{"compound": "Mn₂CoGe", "space_group": "F-43m", "system": "+1.5% uniaxial strain along [001]", "method": "hybrid DFT (HSE06)", "net spin moment [μB/atom]": 2.25, "observed": "unstrained Mn2CoGe (F-43m): saturation moment per atom = 0.7475 μB (polycrystal, 5 K, SQUID)"}
{"compound": "NbVCN", "space_group": "P-6m2", "method": "DFT (r2SCAN)", "net spin moment [μB/atom]": 0.20}